Calculated properties

GGA-PBEsol run on Al3P2As in Imm2 finished: longitudinal acoustic velocity (polycrystalline average) = 7.026 km s⁻¹, shear sound speed (polycrystalline) = 3.923 km s⁻¹, Debye temperature (elastic) = 469.4 K
GGA-PBEsol run on cubic ordered Mg0.75Zn0.25O in Pm-3m, no. 221, -3% equibiaxial strain in (001) finished: longitudinal acoustic velocity (polycrystalline average) = 8.743 km s⁻¹, shear sound speed (polycrystalline) = 5.143 km s⁻¹, Debye temperature (elastic) = 812.3 K
GGA-PBEsol run on zinc-blende BN, -0.5% equibiaxial strain in (001) finished: longitudinal acoustic velocity (polycrystalline average) = 16.14 km s⁻¹, shear sound speed (polycrystalline) = 10.55 km s⁻¹, Debye temperature (elastic) = 1913 K [measured: unstrained BN (zinc blende, F-43m): transverse speed of sound = 11.2 km/s (orientational average, inelastic X-ray scattering); unstrained BN (zincblende, F-43m): longitudinal speed of sound = 16420 m/s (orientational average, from measured elastic moduli), Debye temperature = 1700 K]
GGA-PBEsol run on Zr4C3N in Pm-3m finished: longitudinal acoustic velocity (polycrystalline average) = 8.433 km s⁻¹, shear sound speed (polycrystalline) = 5.157 km s⁻¹, Debye temperature (elastic) = 730.2 K
GGA-PBEsol run on cubic ZnLi2Ge in F-43m, no. 216 finished: longitudinal acoustic velocity (polycrystalline average) = 5.021 km s⁻¹, shear sound speed (polycrystalline) = 3.128 km s⁻¹, Debye temperature (elastic) = 425.8 K
GGA-PBEsol run on orthorhombic ordered Co2Hf0.5Zr0.5Si2 in Cmmm, no. 65 finished: longitudinal acoustic velocity (polycrystalline average) = 6.759 km s⁻¹, shear sound speed (polycrystalline) = 3.850 km s⁻¹, Debye temperature (elastic) = 541.1 K
GGA-PBEsol run on stishovite (SiO2) in P42/mnm, +2% uniaxial strain along [100] finished: longitudinal acoustic velocity (polycrystalline average) = 11.49 km s⁻¹, shear sound speed (polycrystalline) = 7.048 km s⁻¹, Debye temperature (elastic) = 1164 K [measured: SiO2 (P42/mnm): transverse speed of sound = 7.17 km/s (at room temperature, by ultrasonic measurement, on a sintered polycrystal); unstrained SiO2 (stishovite, P42/mnm): longitudinal speed of sound = 11.92 km/s (300 K), Debye temperature = 1217 K (298 K, from elastic constants, from room-temperature elastic moduli)]
GGA-PBEsol run on tetragonal Al2InBN4 in P-42m, no. 111, uniaxially strained by +2% along [001] finished: longitudinal acoustic velocity (polycrystalline average) = 8.680 km s⁻¹, shear sound speed (polycrystalline) = 4.935 km s⁻¹, Debye temperature (elastic) = 751.1 K
GGA-PBE run on body-centered cubic Nb finished: longitudinal acoustic velocity (polycrystalline average) = 4.992 km s⁻¹, shear sound speed (polycrystalline) = 1.903 km s⁻¹, Debye temperature (elastic) = 244.8 K [measured: longitudinal speed of sound = 4.92 km/s (polycrystal, 293 K), transverse speed of sound = 2.1 km/s (polycrystal, 293 K), Debye temperature = 277 K (calorimetric, low-temperature specific heat)]
GGA-PBEsol run on zinc-blende InP in F-43m, no. 216, -1% equibiaxial strain in (001) finished: longitudinal acoustic velocity (polycrystalline average) = 4.828 km s⁻¹, shear sound speed (polycrystalline) = 2.580 km s⁻¹, Debye temperature (elastic) = 292.6 K [measured: unstrained InP (F-43m): longitudinal speed of sound = 5.13 km/s, transverse speed of sound = 3.08 km/s; unstrained InP (zincblende, F-43m): Debye temperature = 420 K (273 K, calorimetric)]
PET-OMAD-S (machine-learned potential) run on rock-salt HfN in Fm-3m, no. 225 finished: longitudinal acoustic velocity (polycrystalline average) = 5.822 km s⁻¹, shear sound speed (polycrystalline) = 3.369 km s⁻¹, Debye temperature (elastic) = 495.1 K [measured: Debye temperature = 421 K (B1, calorimetric, computed per mole of metal atoms only, low-temperature specific heat)]
GGA-PBEsol run on tetragonal Al2AgCuS4 in I-4, no. 82 finished: longitudinal acoustic velocity (polycrystalline average) = 5.611 km s⁻¹, shear sound speed (polycrystalline) = 2.701 km s⁻¹, Debye temperature (elastic) = 336.9 K
GGA-PBEsol run on cubic ordered Ta0.5Nb0.5 in Pm-3m, no. 221 finished: longitudinal acoustic velocity (polycrystalline average) = 4.517 km s⁻¹, shear sound speed (polycrystalline) = 1.986 km s⁻¹, Debye temperature (elastic) = 256.8 K [measured: Ta0.5Nb0.5 (alloy, Im-3m): Debye temperature = 239 K (calorimetric, T³ term of normal-state heat capacity)]
GGA-PBEsol run on PdRh3 in Pm-3m finished: longitudinal acoustic velocity (polycrystalline average) = 5.961 km s⁻¹, shear sound speed (polycrystalline) = 3.215 km s⁻¹, Debye temperature (elastic) = 445.4 K
GGA-PBEsol run on cubic ordered Li2Te0.25S0.75 in Pm-3m, no. 221 finished: longitudinal acoustic velocity (polycrystalline average) = 5.688 km s⁻¹, shear sound speed (polycrystalline) = 3.495 km s⁻¹, Debye temperature (elastic) = 448.4 K
GGA-PBEsol run on hexagonal YSeH in P-6m2, no. 187, uniaxially strained by +2.4% along [11-20] finished: longitudinal acoustic velocity (polycrystalline average) = 5.516 km s⁻¹, shear sound speed (polycrystalline) = 3.424 km s⁻¹, Debye temperature (elastic) = 444.0 K
GGA-PBEsol run on hawleyite (CdS), +2% equibiaxial strain in (111) finished: longitudinal acoustic velocity (polycrystalline average) = 4.094 km s⁻¹, shear sound speed (polycrystalline) = 1.967 km s⁻¹, Debye temperature (elastic) = 224.1 K [measured: unstrained CdS (hexagonal, class 6mm, P63mc): transverse speed of sound = 1800 m/s (piezoelectrically stiffened shear mode v4D); unstrained CdS (wurtzite, P63mc): longitudinal speed of sound = 4.24 km/s, Debye temperature = 219 K (0 K)]
PET-OMat-S (machine-learned potential) run on B1 YS finished: longitudinal acoustic velocity (polycrystalline average) = 5.210 km s⁻¹, shear sound speed (polycrystalline) = 2.410 km s⁻¹, Debye temperature (elastic) = 292.5 K [measured: longitudinal speed of sound = 5.79 km/s (from the elastic constants, on a single crystal), transverse speed of sound = 3.181 km/s (single crystal, isotropic average of ultrasonic single-crystal elastic constants), Debye temperature = 387 K (NaCl structure, from elastic constants, from measured elastic constants)]
PET-OMAD-S (machine-learned potential) run on cubic ordered Zr0.25Hf0.75N in Pm-3m, no. 221 finished: longitudinal acoustic velocity (polycrystalline average) = 6.160 km s⁻¹, shear sound speed (polycrystalline) = 3.534 km s⁻¹, Debye temperature (elastic) = 518.3 K
GGA-PBEsol run on fcc Pd finished: longitudinal acoustic velocity (polycrystalline average) = 4.787 km s⁻¹, shear sound speed (polycrystalline) = 2.090 km s⁻¹, Debye temperature (elastic) = 287.5 K [measured: longitudinal speed of sound = 4.68 km/s, transverse speed of sound = 1932 m/s (polycrystal, 293 K), Debye temperature = 270 K (resistivity, Bloch-Grüneisen fit, high-temperature value (theta/3 to theta))]
GGA-PBEsol run on zinc-blende CdSe in F-43m, +1.6% biaxial strain in the (001) plane finished: longitudinal acoustic velocity (polycrystalline average) = 3.557 km s⁻¹, shear sound speed (polycrystalline) = 1.665 km s⁻¹, Debye temperature (elastic) = 182.8 K [measured: unstrained CdSe (P63mc): longitudinal speed of sound = 3.57 km/s (single crystal, low temperature, resonant Brillouin scattering), transverse speed of sound = 1.54 km/s (single crystal, 300 K, piezoelectrically active shear mode), Debye temperature = 180 K]
GGA-PBE run on orthorhombic Al6VTa in Cmmm, no. 65 finished: longitudinal acoustic velocity (polycrystalline average) = 7.008 km s⁻¹, shear sound speed (polycrystalline) = 4.352 km s⁻¹, Debye temperature (elastic) = 573.4 K
DFT-LDA run on galena (PbS) in Fm-3m, at 1 GPa finished: longitudinal acoustic velocity (polycrystalline average) = 3.805 km s⁻¹, shear sound speed (polycrystalline) = 2.100 km s⁻¹, Debye temperature (elastic) = 239.9 K [measured: PbS (Fm-3m) at ambient pressure: longitudinal speed of sound = 3.75 km/s (298 K), transverse speed of sound = 1900 m/s (300 K, ultrasonic pulse-echo), Debye temperature = 227 K (200 K, calorimetric)]
GGA-PBE run on rock-salt NaF finished: longitudinal acoustic velocity (polycrystalline average) = 5.655 km s⁻¹, shear sound speed (polycrystalline) = 3.343 km s⁻¹, Debye temperature (elastic) = 469.5 K [measured: longitudinal speed of sound = 5.663 km/s (NaCl structure, polycrystal, derived from elastic constants and density, VRH average), transverse speed of sound = 3.323 km/s (NaCl structure, polycrystal, derived from elastic constants and density, VRH average), Debye temperature = 492 K (NaCl structure, 298 K, from elastic constants)]